Heusler Ni2TiGa (Fm-3m) was studied in r2SCAN0, where its a equals 5.805 Å. In experiments on Ni2TiGa (Fm-3m), a = 5.88 Å (diffraction).